[GGA-PBE] orthorhombic Y3Os8B6 [Fmmm, orthorhombic]: mass density = 13.20 g/cm^3, energy relative to competing phases = 40 meV/atom, cohesive energy = 7.27 eV per atom, D(EF) = 0.67 per eV per atom
[LAK] rhombohedral Li7P5 [R3m, rhombohedral]: mass density = 1.66 g/cm^3, energy relative to competing phases = 37 meV/atom
[r2SCAN+U+V (U and V by linear response)] monoclinic MnFeF6 [C2/c, monoclinic], element: Mn: maximum local magnetic moment (r2SCAN+U+V) = 4.05 Bohr magnetons
[r²SCAN] cubic NbFe [Pm-3m, cubic]: bulk elastic modulus = 171 GPa
[GGA-PBE] rhombohedral Y2Mo3O12 [R32, rhombohedral]: volume = 22.1 Å³/atom; vs measured: Y2Mo3O12 (P-421m): volume 16.54 Å³/atom (293 K, diffraction)
[the RPA on formation and cohesion (on PBEsol's orbitals)] orthorhombic Ni2Ge [Pnma, orthorhombic]: ΔEf^RPA = -0.28 eV per atom; vs measured: formation enthalpy -111 kJ/mol, or -0.383 eV/atom
[r²SCAN] tetragonal Lu5IrBi2 [I4/mcm, tetragonal]: magnetization M = 0.00 Bohr magnetons per atom
[r²SCAN] KIrBi4 [I4/mcm]: mass density = 9.27 g/cm^3, cohesive energy = 2.97 eV per atom, D(EF) = 0.24 per eV per atom
[r²SCAN] NbRhSn half-Heusler: mass density = 8.91 g/cm^3, energy relative to competing phases = -171 meV/atom, cohesive energy = 5.62 eV per atom; vs measured: density 9.06 g/cm³ (AgAsMg type, powder, X-ray density)
[r2SCAN+rVV10] triclinic ClF2 [P-1, triclinic]: mass density = 2.52 g/cm^3, energy relative to competing phases = 11 meV/atom, cohesive energy = 1.69 eV per atom
[HSE] hexagonal SrAgP [P63/mmc, hexagonal]: magnetization M = 0.00 Bohr magnetons per atom
[r²SCAN] orthorhombic BaPbCu4O6 [C2221, orthorhombic]: heat of formation = -1.18 eV per atom
[HSE] Ac3NS3 [C2/m]: theoretical Eg = 2.65 eV
[r2SCAN+rVV10] rhombohedral Ta4As3Te2 [R3m, rhombohedral]: heat of formation = -0.55 eV per atom
[r²SCAN] tetragonal Sr2Fe3O4Cl2 [I4/mmm, tetragonal]: highest magnetic moment on any atom = 3.31 Bohr magnetons, magnetization = 0.00 T, unsigned degree of spin polarisation at EF = 0.0 %, E(lowest non-FM order) − E(FM) = -7 meV per magnetic atom
[HSEsol] cubic RbPbBr3 [Pm-3m, cubic]: magnetization M = 0.00 Bohr magnetons per atom
[r2SCAN+D4] LaMoSbO6 [P-421m]: volume = 15.5 Å³/atom
[r2SCAN+D4] trigonal Ag3SO4 [P-3, trigonal]: volume = 13.9 Å³/atom
[r2SCAN+rVV10] orthorhombic Hf2Zr3SnSb3 [Cmcm, orthorhombic]: volume = 21.8 Å³/atom
[r2SCAN+rVV10] orthorhombic PbBiTe2Br [Pnma, orthorhombic]: magnetization M = 0.00 Bohr magnetons per atom
[HSEsol] rhombohedral TlCaI3 [R3c, rhombohedral]: magnetization M = 0.00 Bohr magnetons per atom
[r2SCAN+U+rVV10] spinel CoCr2O4: heat of formation = -2.12 eV per atom; vs measured: formation enthalpy -1430 kJ/mol (298 K, thermochemical tables)
[r²SCAN] RbZn4GaAs4 [I-4m2]: mass density = 5.25 g/cm^3, energy relative to competing phases = 62 meV/atom, cohesive energy = 2.44 eV per atom
[AFQMC on cohesion (with the RPA's size correction)] orthorhombic Ag2S [Cmcm, orthorhombic]: E_coh (AFQMC) = 2.96 eV per atom, fraction of the cohesive energy due to electron correlation = 57 %; vs measured: Ag2S (P21/c): cohesive energy 3.03 eV per atom (heats of formation)
[r2SCAN+rVV10] rhombohedral La2Te3 [R-3c, rhombohedral]: mass density = 6.39 g/cm^3, energy relative to competing phases = 78 meV/atom, cohesive energy = 5.00 eV per atom; vs measured: La2Te3 (I-43d): cohesive energy 4.76 eV per atom (heats of formation); La2Te3 (Th3P4-defect structure, I-43d): density 6.6 g/cm³
[r²SCAN] monoclinic K2WO3S [C2/m, monoclinic]: heat of formation = -2.08 eV per atom
[r²SCAN] orthorhombic VOCl2 [Imm2, orthorhombic]: heat of formation = -1.93 eV per atom; vs measured: VOCl2 (Immm): formation enthalpy -165 kcal/mol (298 K)
[r²SCAN] HfNi3Au2 [Cmc21]: volume = 14.2 Å³/atom
[r²SCAN] tetragonal La2MgCu2 [P4/mbm, tetragonal]: magnetization M = 0.00 Bohr magnetons per atom
[HSE] orthorhombic RaCuO2I [Cmcm, orthorhombic]: theoretical Eg^dir = 1.63 eV, mass density = 5.83 g/cm^3, energy relative to competing phases = 9 meV/atom
[r2SCAN+U] monoclinic VF4 [P21/c, monoclinic], element: Li: average lithium insertion voltage = 4.32 V, Li insertion capacity = 200 mAh/g
[r2SCANh] Li5SbO5 [C2/m]: theoretical Eg^dir = 5.21 eV, mass density = 3.73 g/cm^3, energy relative to competing phases = -18 meV/atom